1. Hf2 S1 Se5 Zr1 (Cm, monoclinic), +2% biaxial (001) strain at constant perpendicular cell length: mTASK theoretical bandgap 1.7 eV
2. At2 Cs1 Fr1 (P4/mmm, tetragonal), -1.6% (001) biaxial strain: SCAN0 theoretical bandgap 4.5 eV
3. Al4N3P (Cm), +2.25% shear strain between [010] and [100]: HSE06 theoretical bandgap 1.2 eV
4. As2O3 (P31c), at 5 GPa: BLYP theoretical bandgap 2.6 eV [experimental value: As2O3 (phase not stated) at ambient pressure: band gap 4.0 eV (approximate value)]
5. Ca1 Te1 (P6_3/mmc, hexagonal), pressure 1.5 GPa, wurtzite (B4) input structure: HSE06 theoretical bandgap 2.7 eV [experimental value: Ca1 Te1 (Fm-3m) at ambient pressure: optical gap 4.1 eV]
6. Cs2 Fr1 O4 Ta1 (I-42m, tetragonal): HSE06 theoretical bandgap 4.5 eV
7. Al1 Sb1, -3.6% biaxial (001) strain at constant perpendicular cell length: LDA theoretical bandgap 0.9 eV [experimental value: unstrained Al1 Sb1 (F-43m): band gap 1.6 eV]
8. ordered Nb0.5Ta0.5 (Cmmm, orthorhombic): AM05 theoretical bandgap 0.0 eV
9. Ca1 Cd1 Cu4 O6 (Pmm2, orthorhombic), -3% (100) biaxial strain: HSE12s theoretical bandgap 0.0 eV
10. Ru (Im-3m): PBEsol+DMFT theoretical bandgap 0.0 eV [experimental value: Ru (hexagonal, P63/mmc): band gap 0 eV (a metal, no gap)]
11. Au1 Bi1 O1 Te1 (P4/nmm, tetragonal): HSE06 theoretical bandgap 0.5 eV
12. Pb3S2Se (P-3m1): LDA theoretical bandgap 0.2 eV
13. Ca1 O3 Zr1 (Cmcm, orthorhombic): r2SCAN+D3(BJ) theoretical bandgap 3.5 eV
14. La6 S12 Te1 (R-3, rhombohedral): HSE06 theoretical bandgap 0.4 eV
15. C1 Si1 (P-6m2, hexagonal), at 1 GPa: rev-vdW-DF2 theoretical bandgap 1.4 eV [experimental value: C1 Si1 (phase not stated) at ambient pressure: band gap 3.0 eV (indirect)]
16. ordered Mg0.5Hg0.5S (P-4m2, tetragonal), at 2 GPa: GW (G0W0 from PBE) theoretical bandgap 2.1 eV